Calculations on In2CdTe2 in P21/m with SCAN+rVV10 (remark: doubtful: it includes the strain energy of another functional's geometry) yield a formation energy from the elements of -0.20 eV per atom.
With SOGGA11-X, we obtain for cubic strontium titanate in Pm-3m a computed electronic band gap of 5.49 eV. When SrTiO3 (Pm-3m) is measured, the band gap is 3.3 eV (perovskite).
Calculations on AsAl3N3Sb in Cm with DFT-r2SCAN yield a density of 3.465 g/cc, an average nearest-neighbor distance ⟨dNN⟩ of 1.933 angstrom, a lattice parameter a of 12.92 angstrom, a unit-cell edge length b of 3.097 angstrom, a c-axis lattice parameter of 8.921 angstrom and a conventional unit cell angle β of 120.8 °.
With DFT-HSE06, we obtain for Ti5Ni3 in Im-3m a N(E) within ~0.2 eV of EF of 1.110 states/eV per atom.